Compound & Symmetry & Case & Method & Remark & Result & experiment \\
\hline
Pb2CdSSe2 & Imm2 & neutral Se-on-S antisite, 30-atom cell & HSE06 hybrid DFT & - & computed widest gap near the Fermi level 0.860 eV; computed gap between filled and empty levels 0.860 eV & - \\
CaGeO3 wollastonite & P-1 & - & HLE16 & - & computed widest gap near the Fermi level 4.857 eV; computed gap between filled and empty levels 4.857 eV & - \\
La2TaNbO8 & C2 & As substituting for O (site 1 of 4), 1 in 16 & GW (G₀W₀@r2SCAN) & doubtful & computed widest gap near the Fermi level 1.747 eV & - \\
GeSi7 & P-4m2 & neutral Ge-on-Si antisite (site 1 of 4), 64-atom cell & r2SCAN meta-GGA & - & computed widest gap near the Fermi level 0.711 eV; computed gap between filled and empty levels 0.711 eV & - \\
ordered Cd0.875Zn0.125S0.625Se0.375 & P3m1 & neutral interstitial Cd (Cd_i), 48-atom host supercell & B3PW91 & - & computed widest gap near the Fermi level 0.949 eV; computed gap between filled and empty levels 0.936 eV & - \\
Cd6SSe2Te3 & Cm & - & HSE06 hybrid DFT & - & computed widest gap near the Fermi level 1.206 eV; computed gap between filled and empty levels 1.206 eV & - \\
AuGaSe2 & P42/m & - & PBEsol+D3(BJ) & - & computed widest gap near the Fermi level 2.142 eV; computed gap between filled and empty levels 2.142 eV & - \\
Ruddlesden-Popper Ba2ZrO4 & I4/mmm & Ta substituting for Zr, 1 in 5 & HISS & - & computed widest gap near the Fermi level 4.664 eV; computed gap between filled and empty levels 0.000 eV & - \\
ordered MgSe0.5Te0.5 & P4/mmm & Sb atom occupying a Se lattice site (Sb_Se), doped with 25% antimony & r2SCAN+D4 & - & computed widest gap near the Fermi level 0.230 eV; computed gap between filled and empty levels 0.000 eV & - \\
ordered Hf0.4Zr0.4Ti0.2S2 & Cm & neutral Ti-on-Zr antisite defect (Ti_Zr) (site 2 of 2), 30-atom host supercell & r2SCAN+D3(BJ) & - & computed widest gap near the Fermi level 0.743 eV; computed gap between filled and empty levels 0.743 eV & - \\
Ta2O5 & Pbam & - & HSE06@PBE & - & computed widest gap near the Fermi level 4.868 eV; computed gap between filled and empty levels 4.868 eV & Ta2O5 (phase not stated): band gap = 4.2 eV (300 K) \\
AgZn2GaSe4 & I-42m & Cl atom occupying a Se lattice site (Cl_Se), 1 out of 16 & HSE06 hybrid DFT & - & computed widest gap near the Fermi level 1.452 eV; computed gap between filled and empty levels 0.000 eV & - \\
In2AlN3 & R3 & As substituting for N (site 2 of 4), 1 in 24 & rev-vdW-DF2 & - & computed widest gap near the Fermi level 0.251 eV; computed gap between filled and empty levels 0.251 eV & - \\
Ba5Cr5O14 & P-3m1 & - & GGA-PBEsol & not the ground state & computed widest gap near the Fermi level 0.525 eV; computed gap between filled and empty levels 0.000 eV & - \\
As2Se3 & - & Br atom occupying a Se lattice site (Br_Se) (3-fold site) in a sheet, 1 out of 27 & HSE06 hybrid DFT & - & computed widest gap near the Fermi level 1.214 eV; computed gap between filled and empty levels 0.000 eV & - \\
In2GaAl3N6 & Pm & Sn atom occupying an Al lattice site (Sn_Al) (site 3 of 3), 1 out of 6 & TASK & - & computed widest gap near the Fermi level 1.783 eV; computed gap between filled and empty levels 0.000 eV & - \\
LiYB4H16 & P-42m & neutral interstitial H (H_i), 44-atom host supercell & r2SCAN+rVV10 & - & computed widest gap near the Fermi level 2.844 eV; computed gap between filled and empty levels 2.844 eV & - \\
BaLaNiBiO6 & Cm & Mo atom occupying a Bi lattice site (Mo_Bi), 1 out of 4 & HISS & doubtful: the moment doesn't fit the electron count, so bands are partly filled on this k-mesh & computed widest gap near the Fermi level 1.042 eV; computed gap between filled and empty levels 0.000 eV; net spin moment of the cell 7.246 μB; largest spin moment on one atom 1.743 μB & - \\
hexagonal LiO & P63/mmc & Co atom occupying a Li lattice site (Co_Li) (site 1 of 2), 1 out of 36 & DD-r2SCANH & - & computed widest gap near the Fermi level 4.503 eV; computed gap between filled and empty levels 4.503 eV; net spin moment of the cell 2 μB; largest spin moment on one atom 1.938 μB & undoped LiO (P63/mmc): optical gap = 3.0 eV (powder, 295 K, UV/Vis diffuse reflectance) \\
In3P2As & Pm & - & B1WC & - & computed widest gap near the Fermi level 0.980 eV; computed gap between filled and empty levels 0.980 eV & - \\
Pb8SSe3Te4 & R-3m & - & HSE06 hybrid DFT & - & computed widest gap near the Fermi level 0.947 eV; computed gap between filled and empty levels 0.947 eV & - \\
Ba2TiO4 & P21/c & Gd atom occupying a Ti lattice site (Gd_Ti), 1 out of 4 & HSE06 hybrid DFT & doubtful: the cell isn't fully relaxed & computed widest gap near the Fermi level 2.585 eV; computed gap between filled and empty levels 2.585 eV; net spin moment of the cell 6 μB; largest spin moment on one atom 6.883 μB & - \\
Li6UO6 & R-3m & Cl atom occupying an O lattice site (Cl_O), 1 out of 24 & HSE06 hybrid DFT & doubtful & computed widest gap near the Fermi level 1.927 eV & - \\
BaYAgS2Se & Cmcm & Br atom occupying a Se lattice site (Br_Se), 1 out of 6 & HSE06 hybrid DFT & - & computed widest gap near the Fermi level 2.343 eV; computed gap between filled and empty levels 0.000 eV & - \\
ordered Cd0.5Zn0.5Se0.875Te0.125 & Pmm2 & - & HSE06 hybrid DFT & - & computed widest gap near the Fermi level 1.596 eV; computed gap between filled and empty levels 1.596 eV & - \\
In5AlP6 & C2 & neutral P interstitial, 36-atom cell & DD-RSH-CAM & - & computed widest gap near the Fermi level 0.869 eV; computed gap between filled and empty levels 0.869 eV; net spin moment of the cell 1 μB; largest spin moment on one atom 0.258 μB & - \\
Li3SbNi2O6 & C2/m & - & HSE06 hybrid DFT & - & computed widest gap near the Fermi level 4.405 eV; computed gap between filled and empty levels 4.405 eV; largest spin moment on one atom 1.724 μB & ordered moment = 1.62 μB (for Ni, at a low temperature, by neutron diffraction, on a powder) \\
Zr3GeO8 & I-42m & Cd atom occupying a Ge lattice site (Cd_Ge), 1 out of 4 & DD-r2SCANH & - & computed widest gap near the Fermi level 4.594 eV; computed gap between filled and empty levels 0.000 eV; net spin moment of the cell 2 μB; largest spin moment on one atom 0.332 μB & - \\
tetragonal scheelite BiVO4 & - & Ag atom occupying a Bi lattice site (Ag_Bi), 1 out of 4 & HSE06 hybrid DFT & - & computed widest gap near the Fermi level 2.272 eV; computed gap between filled and empty levels 1.114 eV & - \\
ordered Ga0.6Al0.4P & C2 & Sb atom occupying a P lattice site (Sb_P) (site 3 of 3), 1 out of 15 & PBE0-1/3 & - & computed widest gap near the Fermi level 3.273 eV; computed gap between filled and empty levels 3.273 eV & - \\
geikielite (MgTiO3) & R-3 & Cd atom occupying a Ti lattice site (Cd_Ti), doped with 7.14% cadmium & GGA-PBEsol & - & computed widest gap near the Fermi level 2.904 eV; computed gap between filled and empty levels 0.495 eV & undoped MgTiO3 (geikielite, R-3): band gap = 3.7 eV \\
ordered In0.25Ga0.75Te0.75S0.25 & P3m1 & neutral interstitial Te (Te_i), 32-atom host supercell & r2SCAN+D3(BJ) & - & computed widest gap near the Fermi level 0.755 eV; computed gap between filled and empty levels 0.755 eV & - \\